Simulation summary

We ran HSE on Ta2SiP (space group P4mm) (constrained to the W2SiP lattice) and found that its calculated band gap is 0.00 eV. When AuCoP (space group P4/nmm) is calculated with r2SCAN+rVV10, the ΔH_f is -0.06 eV atom⁻¹. When Al4CuPdLa2 (space group Amm2) is calculated with r²SCAN, the calculated density is 5.481 g/cm^3, the average distance from each atom to its closest neighbor is 2.657 Å, the lattice parameter a is 7.037 Å, the lattice parameter b is 4.183 Å, the c-axis length is 11.44 Å and the mean distance between the lanthanum site and the 17 closest atoms is 3.506 Å. We ran GGA-PBEsol on ordered Hf0.5Ti0.5O2 (space group Pmc2_1) and found that its minimum optical phonon frequency ω_min at the Γ point (imaginary modes negative) is 29.49 cm^-1, its directionally averaged lattice thermal conductivity κ_L at 300 K is 3.047 W m-1 K-1 and its average lattice thermal conductivity of the isotopically pure crystal at 300 K is 3.050 W m-1 K-1. When ordered Cd0.75Zn0.25Se0.75Te0.25 (space group Cm) is calculated with GGA-PBEsol, the effective mass of electrons is 0.06 mₑ. We ran r²SCAN on PbHgSe2 (space group P-4m2) ((110) in-plane biaxial strain of +1%) and found that its mean atomic volume is 34.6 Å³/atom. We ran GGA-PBEsol on CaTa2O6 (calcium metatantalate) (space group P4/mmm) and found that its calculated band gap is 2.02 eV. As measured, CaTa2O6 (phase not stated) has a band gap of 4.0 eV. We ran LDA on InKSe (space group Cmcm) (remark: without LO-TO splitting) and found that its maximum zone-center phonon frequency (no LO-TO splitting) is 201 cm^-1. When NOF (nitrosyl fluoride) (space group P2_12_12_1) (under 1.5 GPa pressure) is calculated with HSE06+D3(BJ) (remark: doubtful: the cells may differ in a second way, such as a distortion that only some of them made, so their differences needn't come from the stated change), the calculated band gap is 4.39 eV. We ran r²SCAN on TaNb2Pd6Al3 (space group Cmmm) and found that its density of states N(E) averaged over approximately E_F ± 0.4 eV is 0.576 states/eV per atom, its largest normal-mode wavenumber at the simulation cell's Brillouin-zone center is 332.9 cm^-1 and its energy relative to the composition-weighted average of NbPd2Al and TaPd2Al in their P4/mmm forms is -0.632 meV per atom. We ran r2SCAN0 on SrThI6 (space group R-3) and found that its calculated band gap is 5.19 eV. We ran MACE-MPA-0+D3(BJ) (machine-learned potential) on Rb4H4TeS3 (space group Cm) (remark: without LO-TO splitting) and found that its maximum zone-center phonon frequency (no LO-TO splitting) is 4101 cm^-1. When Cd2Zn3Se3Te2 (space group R3m) is calculated with r²SCAN (remark: without LO-TO splitting), the maximum zone-center phonon frequency (no LO-TO splitting) is 230 cm^-1. When NbAu6Ga (space group P4/mmm) is calculated with GGA-PBEsol, the bulk modulus K is 163 GPa. We ran HSE on infinite-layer CuCaO2 (-2% axial strain in the [100] direction) (remark: without LO-TO splitting) and found that its maximum zone-center phonon frequency (no LO-TO splitting) is 663 cm^-1. Experiment gives CuCaO2 (infinite-layer, P4/mmm) a highest zone-centre phonon of 573 cm⁻¹ (film, 300 K, infrared reflectivity). We ran r²SCAN on ordered Ga0.625Al0.375P (space group R3m) (remark: without LO-TO splitting) and found that its maximum zone-center phonon frequency (no LO-TO splitting) is 474 cm^-1. When Rh2IrTe3S6 (space group C2/m) is calculated with HISS, the calculated band gap is 0.00 eV. We ran r2SCAN+D4 on Mg2BaAs2O8 (space group R-3) (under 3 GPa pressure) and found that its calculated band gap is 4.58 eV. We ran GGA-PBEsol on Ag8SF6 (space group R-3) ((10-10) in-plane biaxial strain of +0.5%) and found that its mean atomic volume is 15.5 Å³/atom. When Ti2HfO (space group Cmmm) is calculated with BEEF-vdW, the mean atomic volume is 14.7 Å³/atom. We ran r2SCAN+SOC on Ba2Tl2O5 (space group Ima2) (+1.2% biaxial strain in the (001) plane) and found that its strain energy is 2.304 meV per atom and its average in-plane stress (tensile positive) is 1.678 GPa. When ZrTiAgCu (space group P4mm) is calculated with GGA-PBEsol, the mean atomic volume is 16.6 Å³/atom. When AuAg2Ti (space group Fmmm) is calculated with PBEsol+SOC, the magnetization M is 0.18 μ_B/atom. When PtRh (space group I4_1/amd) is calculated with GGA-PBEsol, the minimum optical phonon frequency ω_min at the Γ point (imaginary modes negative) is 130.1 cm^-1. We ran r²SCAN on Ag5Sr (space group P6/mmm) (constrained to the SrMg5 lattice) and found that its minimum optical phonon frequency ω_min at the Γ point (imaginary modes negative) is 27.08 cm^-1. When Ga2BAlN3As (space group Pm) is calculated with GGA-PBEsol, the Debye temperature derived from elastic moduli is 630.6 K. We ran r²SCAN on VTa2TiC2 (space group Pm) and found that its calculated band gap is 0.00 eV. We ran HSE on Nb3TaCN (space group Cm) (constrained to the TaMo3CN lattice) and found that its density of states N(E) averaged over approximately E_F ± 0.2 eV is 0.466 states/eV per atom. We ran GGA-PBEsol on TiAg2Cs2Te4 (space group C222) and found that its aggregate shear-wave velocity V_S is 1.472 km s⁻¹ and its Debye temperature derived from elastic moduli is 150.2 K. When Mg5In (space group P-62m) is calculated with HSE (remark: doubtful: it includes the strain energy of another functional's geometry), the ΔH_f is -0.05 eV atom⁻¹. When YCu4Ga2 (space group I4/mmm) is calculated with r²SCAN, the calculated density is 7.826 g/cm^3, the average distance from each atom to its closest neighbor is 2.499 Å, the lattice parameter a is 6.372 Å, the c-axis length is 5.043 Å and the mean distance between the gallium site and the 10 closest atoms is 2.615 Å. When NaTaF6 (sodium hexafluorotantalate) (space group Fm-3m) is calculated with MS-B86bl, the mean atomic volume is 19.8 Å³/atom.